Relaxed structures from a DFT study of interstitial Mo in BN (P63/mmc)

They can include metastable forms and reference structures, such as a clean host or a free molecule. Learned potentials proposed many of the starting structures, and made any amorphous part.

A periodic cell (B48MoN48, charge -1, net moment 1 μB), relaxed in r2SCAN+rVV10 with forces of up to 0.18 eV/Å left:
97
Lattice="3.7508 -6.4965 6.5286 -7.5016 0 6.5286 -5.001 -8.662 0" pbc="T T T"
B -2.503 -7.22 1.705
N -2.507 -5.775 1.672
B -3.757 -5.044 1.698
B -1.257 -5.05 1.654
N -3.756 -3.604 1.669
N -1.256 -3.612 1.719
B -2.506 -2.887 1.723
B -3.746 -9.412 1.831
N -6.252 -7.943 1.848
B -5 -7.193 1.782
N -5.004 -5.745 1.76
B 0 -2.893 1.815
N -2.518 -1.453 1.782
B -1.248 -0.749 1.822
N -3.751 -7.945 1.863
N 0.002 -1.476 2.045
B -3.758 -12.265 4.85
N -2.504 -11.547 4.843
B -0.001 -5.765 4.843
N 1.229 -5.036 4.753
B -6.255 -3.62 4.848
B -5.005 -1.442 4.845
B -7.507 -10.106 4.945
B -2.501 -10.11 4.919
N -8.757 -9.383 4.9
N -1.248 -9.384 4.915
B -8.755 -7.936 4.854
B -1.247 -7.942 4.914
N -7.499 -7.223 4.908
N -2.499 -7.22 4.936
N 0.001 -7.214 4.869
B -7.501 -5.78 4.889
B -5.003 -5.781 4.933
B -2.503 -5.776 4.924
N -6.251 -5.062 4.903
N -3.755 -5.055 4.927
N -1.258 -5.052 4.904
B -3.757 -3.61 4.919
B -1.254 -3.608 4.933
N -5.007 -2.887 4.877
N -2.507 -2.888 4.943
N -5.008 -11.547 4.952
B -5.005 -10.106 4.962
N -6.256 -9.385 4.981
N -3.75 -9.386 4.978
B -6.252 -7.944 4.951
B -3.75 -7.946 4.96
N -5 -7.223 4.964
Mo 3.745 -6.498 6.527
N -6.245 -12.268 8.111
B -7.498 -11.549 8.121
B -4.996 -11.546 8.135
N -7.495 -10.105 8.15
N -4.998 -10.101 8.126
N -2.503 -10.094 8.15
B -6.25 -9.38 8.129
B -3.75 -9.375 8.12
N -6.254 -7.936 8.118
N -3.753 -7.933 8.089
N -1.253 -7.934 8.146
B -7.507 -7.214 8.14
B -5.003 -7.211 8.093
B -2.501 -7.213 8.102
N -7.505 -5.772 8.139
N -5.002 -5.77 8.075
N -2.496 -5.771 8.073
B -3.748 -5.05 8.092
B -1.245 -5.05 8.11
B -6.252 -5.046 8.135
N -3.744 -3.609 8.101
B -3.748 -13.715 8.209
N -3.746 -12.269 8.176
B -2.498 -11.536 8.205
B -8.751 -9.391 8.21
B -1.251 -9.377 8.165
N -8.754 -7.942 8.185
B 0.003 -7.221 8.201
N 0.004 -5.774 8.155
N -6.248 -3.609 8.21
B -4.994 -2.891 8.203
N -9.981 -10.121 8.3
N -8.753 -13.68 11.008
B -7.504 -14.408 11.231
B -8.752 -12.263 11.238
N -5.003 -7.212 11.188
N -2.502 -7.214 11.207
B -5.005 -5.745 11.224
N -6.234 -13.703 11.274
B -6.246 -12.27 11.332
N -7.496 -11.544 11.335
N -3.749 -9.412 11.293
B -3.753 -7.964 11.27
B -6.25 -7.936 11.348
N -4.997 -11.553 11.386
B -7.495 -10.106 11.4
B -4.996 -10.113 11.356
N -6.245 -9.381 11.382

A periodic cell (B48MoN48, charge +2, net moment 2 μB), relaxed in HSE06 with forces of up to 0.18 eV/Å left:
97
Lattice="3.7508 -6.4965 6.5286 -7.5016 0 6.5286 -5.001 -8.662 0" pbc="T T T"
B -1.246 -5.055 1.627
N -1.249 -3.607 1.648
N -3.757 -7.95 1.748
B -2.473 -7.206 1.68
N -2.501 -5.776 1.652
B -3.747 -5.043 1.691
N -3.751 -3.608 1.664
B -2.507 -2.894 1.69
B 0.002 -2.915 1.67
N 0.005 -1.432 1.741
N -6.245 -7.943 1.773
B -5.006 -7.172 1.834
N -5.001 -5.754 1.755
N -2.517 -1.452 1.757
B -1.293 -0.738 1.838
B -3.704 -9.409 1.889
N 1.231 -5.041 4.732
B -3.761 -12.256 4.834
B -8.738 -7.938 4.844
B -0.019 -5.773 4.825
B -6.247 -3.622 4.841
B -4.976 -1.458 4.841
N -5.004 -11.545 4.891
N -2.501 -11.549 4.881
B -7.499 -10.109 4.916
B -5.002 -10.103 4.929
B -2.501 -10.1 4.919
N -8.753 -9.382 4.881
N -6.252 -9.384 4.923
N -3.75 -9.382 4.918
N -1.25 -9.383 4.923
B -6.248 -7.94 4.927
B -3.752 -7.938 4.937
B -1.258 -7.94 4.91
N -7.497 -7.218 4.888
N -5.001 -7.217 4.927
N -2.502 -7.218 4.918
N -0.002 -7.216 4.867
B -7.5 -5.775 4.878
B -4.999 -5.774 4.92
B -2.505 -5.774 4.916
N -6.251 -5.056 4.891
N -3.752 -5.051 4.922
N -1.255 -5.051 4.886
B -3.747 -3.612 4.91
B -1.254 -3.608 4.901
N -5.003 -2.886 4.876
N -2.501 -2.886 4.919
Mo 3.741 -6.492 6.527
N -6.251 -12.27 8.135
B -5.005 -11.544 8.143
N -5.001 -10.104 8.132
B -6.248 -9.383 8.138
B -3.753 -9.382 8.134
N -6.251 -7.939 8.136
N -3.753 -7.939 8.127
B -7.494 -7.216 8.143
B -5.002 -7.218 8.117
B -2.504 -7.217 8.127
N -7.503 -5.774 8.13
N -5.001 -5.774 8.136
N -2.5 -5.774 8.13
B -6.251 -5.058 8.135
B -3.749 -5.054 8.125
B -1.254 -5.048 8.138
B -3.777 -13.698 8.213
N -3.75 -12.27 8.178
B -7.499 -11.549 8.153
B -2.506 -11.535 8.212
N -7.498 -10.105 8.168
N -2.502 -10.101 8.163
B -8.734 -9.384 8.229
B -1.253 -9.382 8.176
N -8.75 -7.94 8.187
N -1.255 -7.939 8.166
B -0.014 -7.219 8.21
N 0 -5.775 8.173
N -6.251 -3.608 8.172
N -3.749 -3.611 8.162
B -4.992 -2.9 8.219
N -9.985 -10.116 8.321
B -7.46 -14.418 11.216
B -3.747 -7.985 11.22
B -5.049 -5.747 11.166
N -8.757 -13.725 11.312
N -6.234 -13.705 11.297
N -3.752 -9.403 11.299
N -4.996 -7.207 11.305
N -2.508 -7.214 11.281
B -6.245 -12.263 11.363
B -8.754 -12.242 11.384
N -7.503 -11.55 11.405
N -5.001 -11.548 11.39
B -7.507 -10.102 11.426
B -5.006 -10.113 11.362
N -6.253 -9.38 11.402
B -6.279 -7.951 11.373

A periodic cell (B48MoN48, charge +1, net moment 1 μB), relaxed in HSE06 with forces of up to 0.26 eV/Å left:
97
Lattice="3.7508 -6.4965 6.5286 -7.5016 0 6.5286 -5.001 -8.662 0" pbc="T T T"
B -1.248 -5.053 1.63
N -1.251 -3.607 1.65
N -6.248 -7.941 1.746
N -3.753 -7.942 1.749
B -2.481 -7.208 1.672
N -2.501 -5.774 1.652
N -5.002 -5.748 1.729
B -3.75 -5.043 1.68
N -3.755 -3.606 1.658
B -2.509 -2.892 1.679
B 0.001 -2.908 1.667
N -2.523 -1.454 1.728
N 0.001 -1.439 1.748
B -3.713 -9.404 1.772
B -5.001 -7.177 1.772
B -1.285 -0.741 1.77
N 1.224 -5.037 4.798
B -3.763 -12.261 4.863
N -5.007 -11.543 4.902
N -2.503 -11.548 4.889
B -7.501 -10.106 4.918
B -5.003 -10.102 4.932
B -2.502 -10.101 4.919
N -8.754 -9.382 4.889
N -6.253 -9.383 4.929
N -3.751 -9.382 4.931
N -1.25 -9.383 4.92
B -8.741 -7.936 4.86
B -6.248 -7.941 4.927
B -3.751 -7.939 4.937
B -1.255 -7.94 4.912
N -7.495 -7.218 4.892
N -5 -7.218 4.929
N -2.502 -7.218 4.92
N -0.002 -7.216 4.88
B -7.499 -5.776 4.883
B -4.999 -5.776 4.918
B -2.505 -5.774 4.917
B -0.016 -5.769 4.857
N -6.249 -5.057 4.894
N -3.752 -5.051 4.92
N -1.259 -5.049 4.896
B -6.249 -3.621 4.856
B -3.75 -3.61 4.911
B -1.256 -3.606 4.909
N -5.003 -2.886 4.883
N -2.504 -2.885 4.921
B -4.984 -1.454 4.859
Mo -12.491 -8.66 6.527
N -6.249 -12.272 8.133
B -7.497 -11.55 8.145
B -5.003 -11.546 8.143
N -5.001 -10.105 8.134
B -6.248 -9.383 8.137
B -3.754 -9.38 8.136
N -6.252 -7.939 8.134
N -3.754 -7.938 8.125
B -7.498 -7.217 8.142
B -5.002 -7.217 8.117
B -2.505 -7.216 8.127
N -7.503 -5.773 8.134
N -5.002 -5.774 8.123
N -2.5 -5.774 8.125
B -6.251 -5.055 8.134
B -3.75 -5.055 8.122
B -1.252 -5.05 8.136
B -3.769 -13.703 8.194
N -3.75 -12.27 8.171
B -2.504 -11.536 8.198
N -7.495 -10.107 8.157
N -2.504 -10.099 8.16
B -8.738 -9.388 8.197
B -1.255 -9.381 8.171
N -8.751 -7.94 8.174
N -1.258 -7.938 8.161
B -0.012 -7.22 8.194
N 0 -5.775 8.165
N -6.251 -3.609 8.165
N -3.746 -3.614 8.152
B -4.99 -2.896 8.19
N -9.977 -10.12 8.256
B -7.468 -14.416 11.283
N -8.754 -13.717 11.306
N -6.23 -13.702 11.325
N -3.751 -9.408 11.325
B -3.752 -7.979 11.281
N -4.999 -7.214 11.305
N -2.505 -7.216 11.307
B -5.04 -5.752 11.283
B -6.245 -12.265 11.374
B -8.755 -12.249 11.386
N -7.503 -11.549 11.404
N -4.999 -11.55 11.395
B -7.505 -10.103 11.423
B -5.003 -10.114 11.373
N -6.252 -9.382 11.402
B -6.272 -7.948 11.381

A periodic cell (B48MoN48), relaxed in HSE06:
97
Lattice="3.7508 -6.4965 6.5286 -7.5016 0 6.5286 -5.001 -8.662 0" pbc="T T T"
N -2.502 -5.774 1.648
B -1.251 -5.051 1.624
N -1.252 -3.606 1.646
B -2.49 -7.213 1.675
N -5.001 -5.747 1.73
B -3.753 -5.044 1.68
N -3.757 -3.605 1.657
B -2.51 -2.888 1.679
B 0.001 -2.896 1.671
N -2.525 -1.455 1.73
B -3.722 -9.399 1.75
N -6.25 -7.939 1.78
N -3.75 -7.94 1.781
B -5 -7.188 1.752
N 0.001 -1.442 1.782
B -1.276 -0.736 1.752
N 1.222 -5.035 4.796
B -3.763 -12.264 4.863
N -5.01 -11.542 4.906
N -2.504 -11.549 4.893
B -7.505 -10.102 4.922
B -5.005 -10.101 4.934
B -2.501 -10.105 4.925
N -8.755 -9.38 4.892
N -6.254 -9.382 4.942
N -3.751 -9.384 4.944
N -1.249 -9.384 4.924
B -8.745 -7.934 4.86
B -6.248 -7.939 4.928
B -3.749 -7.942 4.938
B -1.251 -7.941 4.915
N -7.494 -7.218 4.897
N -4.997 -7.22 4.939
N -2.5 -7.218 4.922
N -0.002 -7.216 4.881
B -7.497 -5.776 4.884
B -4.999 -5.778 4.92
B -2.505 -5.773 4.915
B -0.012 -5.767 4.855
N -6.247 -5.058 4.897
N -3.752 -5.051 4.919
N -1.259 -5.048 4.895
B -6.252 -3.619 4.855
B -3.754 -3.608 4.911
B -1.258 -3.605 4.908
N -5.004 -2.886 4.883
N -2.506 -2.883 4.923
B -4.995 -1.447 4.854
Mo -1.253 -15.155 6.527
N -6.247 -12.273 8.132
B -7.496 -11.552 8.146
B -4.999 -11.549 8.143
N -5 -10.106 8.135
B -6.247 -9.384 8.138
B -3.753 -9.38 8.134
N -6.252 -7.939 8.131
N -3.755 -7.938 8.115
B -7.5 -7.217 8.138
B -5.003 -7.215 8.116
B -2.505 -7.216 8.126
N -7.504 -5.773 8.129
N -5.003 -5.773 8.11
N -2.501 -5.774 8.113
B -6.252 -5.052 8.129
B -3.749 -5.054 8.12
B -1.25 -5.054 8.133
N -3.744 -3.613 8.148
B -3.759 -13.71 8.2
N -3.749 -12.271 8.171
B -2.5 -11.539 8.199
N -7.493 -10.109 8.159
N -2.505 -10.099 8.157
B -8.741 -9.389 8.198
B -1.255 -9.38 8.17
N -8.751 -7.941 8.171
N -1.259 -7.938 8.157
B -0.009 -7.222 8.195
N 0.001 -5.775 8.162
N -6.25 -3.608 8.16
B -4.991 -2.892 8.19
N -9.975 -10.12 8.257
B -7.478 -14.42 11.303
N -8.755 -13.713 11.272
N -6.229 -13.701 11.325
N -3.75 -9.409 11.323
B -3.752 -7.968 11.302
N -5.003 -7.216 11.272
N -2.503 -7.217 11.273
B -5.031 -5.757 11.302
B -8.754 -12.26 11.383
B -6.244 -12.268 11.375
N -4.996 -11.552 11.397
N -7.501 -11.55 11.407
B -7.501 -10.106 11.429
B -4.998 -10.113 11.374
N -6.25 -9.383 11.405
B -6.262 -7.944 11.378

A periodic cell (B48MoN48, charge -1, net moment 1 μB), relaxed in HSE06 with forces of up to 0.13 eV/Å left:
97
Lattice="3.7508 -6.4965 6.5286 -7.5016 0 6.5286 -5.001 -8.662 0" pbc="T T T"
B -1.256 -5.047 1.633
N -1.254 -3.601 1.63
B -2.514 -2.882 1.648
B -1.269 -0.731 1.644
N -2.504 -5.769 1.694
B -3.756 -5.042 1.721
N -3.76 -3.604 1.658
B 0.001 -2.887 1.664
N -2.526 -1.454 1.661
B -3.722 -9.389 1.83
N -6.243 -7.934 1.789
B -4.99 -7.192 1.832
B -2.496 -7.215 1.757
N -5.003 -5.743 1.8
N 0.008 -1.438 1.791
N -3.733 -7.931 1.963
B -8.742 -7.932 4.848
N -0.012 -7.217 4.8
B -0.009 -5.772 4.84
N 1.228 -5.048 4.828
B -3.756 -12.281 4.893
N -2.501 -11.555 4.919
N -5.004 -11.546 4.923
B -7.503 -10.098 4.922
B -5 -10.104 4.948
B -2.499 -10.111 4.937
N -8.752 -9.378 4.885
N -6.249 -9.381 4.949
N -1.252 -9.385 4.905
B -6.245 -7.938 4.94
B -1.25 -7.938 4.89
N -7.491 -7.215 4.901
N -2.502 -7.215 4.948
B -7.498 -5.772 4.894
B -5 -5.77 4.946
B -2.503 -5.771 4.931
N -6.249 -5.052 4.921
N -3.752 -5.046 4.944
N -1.259 -5.045 4.9
B -6.261 -3.606 4.883
B -3.757 -3.601 4.929
B -1.254 -3.603 4.919
N -5.006 -2.879 4.906
N -2.505 -2.88 4.931
B -5.006 -1.436 4.858
N -3.748 -9.383 4.97
B -3.749 -7.939 4.962
N -4.998 -7.214 4.966
Mo -12.381 -8.589 6.571
N -6.249 -12.277 8.125
B -7.5 -11.557 8.147
B -4.999 -11.553 8.14
N -5.003 -10.11 8.126
B -6.253 -9.388 8.121
B -3.756 -9.382 8.13
N -6.259 -7.946 8.094
N -3.76 -7.941 8.105
N -1.264 -7.939 8.139
B -7.506 -7.221 8.135
B -5.01 -7.218 8.123
B -2.512 -7.22 8.12
N -7.509 -5.775 8.129
N -5.008 -5.774 8.105
N -2.502 -5.777 8.106
N 0.003 -5.779 8.135
B -6.257 -5.053 8.132
B -3.754 -5.059 8.124
B -1.248 -5.059 8.121
B -3.75 -13.714 8.188
N -3.749 -12.272 8.18
B -2.498 -11.54 8.225
N -7.496 -10.114 8.155
N -2.508 -10.099 8.162
B -8.744 -9.393 8.229
B -1.258 -9.38 8.164
N -8.751 -7.946 8.202
B -0.008 -7.227 8.155
N -6.252 -3.608 8.171
N -3.747 -3.618 8.154
B -4.993 -2.891 8.216
N -9.973 -10.124 8.319
N -5.043 -7.241 10.998
N -8.755 -13.721 11.242
B -6.261 -7.946 11.197
N -2.508 -7.217 11.241
B -7.479 -14.423 11.271
N -6.222 -13.7 11.293
B -5 -10.106 11.346
N -6.259 -9.395 11.311
N -3.755 -9.398 11.346
B -3.79 -7.937 11.316
B -5.02 -5.808 11.331
B -8.753 -12.279 11.388
B -6.242 -12.271 11.355
N -7.501 -11.556 11.393
N -4.995 -11.548 11.386
B -7.502 -10.111 11.388

A periodic cell (B48MoN48, charge -2), relaxed in HSE06 with forces of up to 0.24 eV/Å left:
97
Lattice="3.7508 -6.4965 6.5286 -7.5016 0 6.5286 -5.001 -8.662 0" pbc="T T T"
B -1.271 -0.732 1.54
B -1.243 -5.053 1.645
N -3.754 -3.607 1.646
N -1.25 -3.606 1.617
B -2.509 -2.881 1.627
B 0.006 -2.889 1.632
N -2.531 -1.458 1.629
N -6.249 -7.932 1.74
B -2.497 -7.215 1.712
N -2.501 -5.768 1.675
B -3.756 -5.043 1.699
N 0.008 -1.441 1.736
B -3.725 -9.392 1.755
B -4.998 -7.191 1.768
N -5.003 -5.741 1.767
N -3.739 -7.93 1.887
N 0.002 -7.224 4.727
B 0.005 -5.773 4.799
N 1.252 -5.088 4.809
B -5.022 -1.424 4.849
B -3.745 -12.319 4.886
N -4.998 -11.565 4.927
N -2.498 -11.569 4.912
B -7.507 -10.099 4.934
B -2.501 -10.124 4.936
N -8.755 -9.372 4.89
N -1.252 -9.392 4.89
B -8.737 -7.926 4.851
B -1.241 -7.945 4.869
N -7.486 -7.21 4.923
N -2.494 -7.22 4.948
B -7.496 -5.762 4.912
B -2.506 -5.772 4.935
N -1.258 -5.055 4.891
N -6.255 -5.033 4.941
B -6.287 -3.573 4.892
B -3.766 -3.595 4.939
B -1.254 -3.612 4.921
N -5.015 -2.87 4.91
N -2.506 -2.882 4.937
B -4.999 -10.118 4.961
N -6.248 -9.386 4.966
N -3.749 -9.391 4.98
B -6.241 -7.938 4.967
B -3.746 -7.942 4.981
N -4.995 -7.214 4.985
B -5.008 -5.765 4.972
N -3.756 -5.044 4.958
Mo -12.41 -8.603 6.521
N -6.249 -12.274 8.128
B -7.502 -11.555 8.132
N -7.499 -10.114 8.137
N -1.26 -7.942 8.142
B -0.008 -7.229 8.137
N 0.001 -5.778 8.122
B -1.255 -5.059 8.137
N -3.746 -3.616 8.146
B -3.753 -13.71 8.161
N -3.75 -12.267 8.177
B -5.001 -11.542 8.162
B -2.499 -11.535 8.213
N -5.004 -10.104 8.206
N -2.503 -10.098 8.169
B -8.746 -9.393 8.195
B -6.256 -9.372 8.201
B -3.752 -9.364 8.232
B -1.254 -9.38 8.165
N -8.758 -7.946 8.173
B -7.497 -7.231 8.21
B -2.521 -7.23 8.218
N -7.501 -5.777 8.205
N -2.502 -5.778 8.183
B -6.235 -5.058 8.226
B -3.767 -5.065 8.216
N -6.248 -3.606 8.164
B -4.991 -2.891 8.194
N -9.975 -10.123 8.27
N -6.272 -7.951 8.291
N -3.746 -7.946 8.319
N -5.004 -5.765 8.317
B -5.012 -7.224 8.757
N -5.054 -7.243 10.422
B -6.257 -7.942 11.022
B -7.467 -14.414 11.192
N -8.742 -13.731 11.189
N -6.254 -9.377 11.245
N -2.511 -7.198 11.192
N -6.213 -13.692 11.272
B -6.234 -12.261 11.344
B -4.989 -10.089 11.317
N -3.774 -9.352 11.341
B -3.881 -7.834 11.279
B -4.981 -5.936 11.284
B -8.749 -12.296 11.371
N -7.496 -11.553 11.383
N -4.992 -11.537 11.387
B -7.497 -10.105 11.364

A periodic cell (B48MoN48, charge +4, net moment 2 μB), relaxed in HSE06 with forces of up to 0.11 eV/Å left:
97
Lattice="3.7508 -6.4965 6.5286 -7.5016 0 6.5286 -5.001 -8.662 0" pbc="T T T"
Mo -0.401 -0.231 0.286
B -2.481 -7.213 1.573
N -2.506 -5.785 1.594
B -1.245 -5.069 1.612
N -3.728 -3.592 1.645
N -3.795 -7.968 1.678
B -3.733 -5.033 1.669
N -1.243 -3.618 1.694
B -2.481 -2.889 1.706
N -4.992 -5.748 1.788
B 0.006 -2.939 1.78
N -2.439 -1.409 1.811
B -3.68 -9.419 1.96
N -6.232 -7.94 1.957
B -4.989 -7.139 1.962
N 0.005 -1.433 1.959
B -6.288 -9.404 2.527
N -6.258 -9.382 4.261
B -4.972 -10.111 4.649
B -6.248 -7.904 4.648
B -7.526 -10.124 4.667
B -3.747 -12.245 4.849
N -4.997 -11.531 4.767
N -8.746 -9.385 4.833
N -3.751 -9.377 4.767
B -8.742 -7.938 4.831
B -3.741 -7.929 4.814
N -7.494 -7.219 4.779
N -5 -7.217 4.762
B -0.012 -5.767 4.825
N -1.245 -5.042 4.847
N 1.245 -5.035 4.788
B -1.245 -3.607 4.796
N -2.493 -2.877 4.79
N -2.497 -11.542 4.944
B -2.492 -10.095 4.898
N -1.248 -9.377 4.923
B -1.256 -7.936 4.889
N -2.499 -7.213 4.863
N 0.003 -7.211 4.874
B -7.494 -5.767 4.857
B -4.992 -5.765 4.872
B -2.496 -5.768 4.877
N -6.244 -5.053 4.877
N -3.744 -5.048 4.899
B -6.234 -3.622 4.874
B -3.741 -3.612 4.889
N -4.994 -2.885 4.927
B -4.972 -1.464 4.962
N -6.252 -12.273 8.143
B -7.503 -11.555 8.148
B -5.01 -11.544 8.146
N -7.501 -10.112 8.125
N -4.999 -10.107 8.107
B -6.25 -9.39 8.107
B -3.75 -9.383 8.127
N -8.765 -7.95 8.097
N -6.255 -7.948 8.096
N -3.746 -7.942 8.135
B -7.5 -7.228 8.093
B -5.003 -7.227 8.111
B -2.496 -7.218 8.139
N -7.506 -5.785 8.111
N -5.005 -5.784 8.149
B -6.253 -5.072 8.146
B -3.753 -5.063 8.146
N -3.746 -12.269 8.214
B -2.505 -11.526 8.241
N -2.49 -10.098 8.164
B -8.733 -9.393 8.173
B -1.241 -9.376 8.169
N -1.228 -7.932 8.164
B 0.004 -7.203 8.236
N -2.5 -5.779 8.159
N 0.004 -5.767 8.234
B -1.261 -5.046 8.168
N -6.253 -3.617 8.221
N -3.752 -3.62 8.176
B -4.989 -2.912 8.245
B -3.786 -13.684 8.31
N -9.984 -10.121 8.314
N -3.744 -9.395 11.322
B -3.723 -7.993 11.284
B -5.032 -5.723 11.291
N -6.245 -13.715 11.43
N -4.998 -11.549 11.414
B -5.006 -10.117 11.376
N -6.249 -9.382 11.419
B -6.294 -7.962 11.405
N -4.985 -7.208 11.434
B -7.468 -14.419 11.459
B -6.246 -12.26 11.451
B -8.752 -12.237 11.548
N -7.502 -11.55 11.508
B -7.508 -10.103 11.46
N -8.764 -13.736 11.595
N -2.52 -7.22 11.568

A periodic cell (B48MoN48, charge +3, net moment 1 μB), relaxed in HSE06 with forces of up to 0.14 eV/Å left:
97
Lattice="3.7508 -6.4965 6.5286 -7.5016 0 6.5286 -5.001 -8.662 0" pbc="T T T"
B -1.244 -5.057 1.635
N -6.236 -7.948 1.741
N -3.765 -7.95 1.746
B -2.468 -7.203 1.678
N -2.501 -5.777 1.663
B -3.74 -5.04 1.717
N -3.75 -3.608 1.686
N -1.248 -3.607 1.66
B -2.505 -2.9 1.715
B 0.002 -2.921 1.669
N 0.001 -1.425 1.74
N -5.001 -5.758 1.795
N -2.515 -1.45 1.794
B -3.698 -9.413 1.908
B -5.001 -7.16 1.907
B -1.3 -0.749 1.905
N 1.234 -5.042 4.737
B -3.761 -12.254 4.84
B -8.736 -7.942 4.83
B -0.022 -5.773 4.833
B -6.242 -3.623 4.829
N -5.003 -11.546 4.89
N -2.5 -11.55 4.885
B -7.496 -10.11 4.917
B -5.002 -10.104 4.924
B -2.502 -10.098 4.92
N -8.754 -9.383 4.884
N -6.251 -9.381 4.904
N -3.751 -9.382 4.91
N -1.25 -9.383 4.924
B -6.25 -7.938 4.917
B -3.749 -7.938 4.933
B -1.258 -7.941 4.914
N -7.501 -7.217 4.872
N -5 -7.218 4.908
N -2.501 -7.218 4.92
N 0 -7.216 4.875
B -7.5 -5.775 4.861
B -4.999 -5.774 4.915
B -2.505 -5.774 4.92
N -6.252 -5.053 4.877
N -3.753 -5.053 4.925
N -1.254 -5.051 4.892
B -3.745 -3.615 4.918
B -1.254 -3.608 4.906
N -5.003 -2.885 4.882
N -2.502 -2.886 4.924
B -4.971 -1.462 4.862
N -6.25 -12.271 8.129
B -7.498 -11.548 8.148
B -5.008 -11.542 8.136
N -5.001 -10.104 8.129
B -6.248 -9.382 8.133
B -3.754 -9.382 8.138
N -6.252 -7.938 8.134
N -3.752 -7.938 8.146
B -7.495 -7.216 8.14
B -5.003 -7.219 8.121
B -2.503 -7.218 8.137
N -7.502 -5.773 8.129
N -5.002 -5.774 8.144
N -2.502 -5.774 8.149
B -6.251 -5.058 8.134
B -3.752 -5.053 8.129
B -1.257 -5.047 8.137
B -3.782 -13.694 8.192
N -3.75 -12.271 8.171
B -2.511 -11.533 8.225
N -7.499 -10.105 8.161
N -2.501 -10.103 8.177
B -8.731 -9.384 8.221
B -1.253 -9.382 8.193
N -8.754 -7.94 8.179
N -1.252 -7.939 8.182
B -0.018 -7.215 8.223
N 0.002 -5.773 8.17
N -6.253 -3.606 8.168
N -3.75 -3.611 8.163
B -4.992 -2.903 8.214
N -9.987 -10.115 8.316
B -7.454 -14.408 11.149
B -3.752 -7.996 11.147
B -5.054 -5.744 11.146
N -8.754 -13.731 11.313
N -6.239 -13.706 11.26
B -6.248 -12.256 11.338
B -5.013 -10.116 11.336
N -3.752 -9.398 11.259
N -4.988 -7.207 11.308
N -2.516 -7.209 11.313
B -8.755 -12.235 11.385
N -7.505 -11.549 11.394
N -5.003 -11.549 11.368
B -7.509 -10.1 11.418
N -6.252 -9.38 11.39
B -6.285 -7.954 11.376
Mo -3.751 -6.496 13.054

A periodic cell (B48MoN48, charge +4, net moment 4 μB), relaxed in HSE06:
97
Lattice="3.7508 -6.4965 6.5286 -7.5016 0 6.5286 -5.001 -8.662 0" pbc="T T T"
B -1.244 -5.055 1.628
N -6.238 -7.948 1.74
N -3.764 -7.948 1.742
B -2.469 -7.2 1.676
N -2.502 -5.775 1.659
B -3.743 -5.041 1.717
N -3.75 -3.609 1.687
N -1.249 -3.608 1.657
B -2.505 -2.899 1.716
B -0.001 -2.922 1.667
N 0 -1.427 1.738
N -5.003 -5.76 1.801
N -2.514 -1.45 1.799
B -3.702 -9.411 1.906
B -5.001 -7.163 1.91
B -1.298 -0.749 1.908
N 1.235 -5.044 4.732
B -3.757 -12.257 4.836
B -8.739 -7.941 4.823
B -0.018 -5.775 4.826
B -6.244 -3.62 4.82
N -5.003 -11.547 4.888
N -2.501 -11.548 4.888
B -7.499 -10.109 4.908
B -5.003 -10.106 4.924
B -2.501 -10.099 4.926
N -8.753 -9.383 4.875
N -6.252 -9.381 4.903
N -3.754 -9.382 4.917
N -1.251 -9.383 4.932
B -6.253 -7.936 4.915
B -3.752 -7.938 4.937
B -1.258 -7.943 4.918
N -7.501 -7.217 4.868
N -5.001 -7.218 4.911
N -2.503 -7.217 4.924
N -0.002 -7.218 4.873
B -7.501 -5.773 4.857
B -5.003 -5.773 4.911
B -2.504 -5.773 4.917
N -6.251 -5.052 4.874
N -3.753 -5.053 4.92
N -1.253 -5.052 4.887
B -3.747 -3.613 4.908
B -1.253 -3.609 4.898
N -5.001 -2.886 4.874
N -2.502 -2.886 4.916
B -4.972 -1.461 4.852
Mo 3.749 -6.496 6.526
N -6.252 -12.27 8.139
B -5.005 -11.545 8.146
N -5.001 -10.104 8.134
B -6.248 -9.382 8.136
B -3.751 -9.384 8.143
N -6.25 -7.938 8.13
N -3.75 -7.939 8.143
B -7.496 -7.214 8.135
B -5 -7.22 8.117
B -2.5 -7.219 8.14
N -7.501 -5.773 8.121
N -5 -5.775 8.137
B -6.252 -5.056 8.128
B -3.751 -5.051 8.13
B -1.253 -5.047 8.146
B -3.781 -13.695 8.202
N -3.751 -12.271 8.181
B -7.5 -11.547 8.155
B -2.509 -11.536 8.234
N -7.499 -10.104 8.166
N -2.502 -10.103 8.181
B -8.735 -9.382 8.226
B -1.251 -9.384 8.197
N -8.752 -7.939 8.178
N -1.253 -7.94 8.187
B -0.015 -7.216 8.232
N -2.501 -5.774 8.152
N 0.001 -5.774 8.181
N -6.251 -3.607 8.165
N -3.749 -3.61 8.166
B -4.995 -2.9 8.217
N -9.988 -10.113 8.32
B -7.454 -14.408 11.146
B -3.751 -7.994 11.143
B -5.05 -5.746 11.147
N -8.752 -13.73 11.316
N -6.239 -13.706 11.256
B -6.248 -12.257 11.339
B -5.01 -10.116 11.336
N -3.751 -9.396 11.252
N -4.989 -7.209 11.31
N -2.515 -7.209 11.314
B -8.753 -12.235 11.386
N -7.504 -11.549 11.398
N -5.002 -11.548 11.367
B -7.508 -10.102 11.425
N -6.251 -9.381 11.393
B -6.284 -7.957 11.376
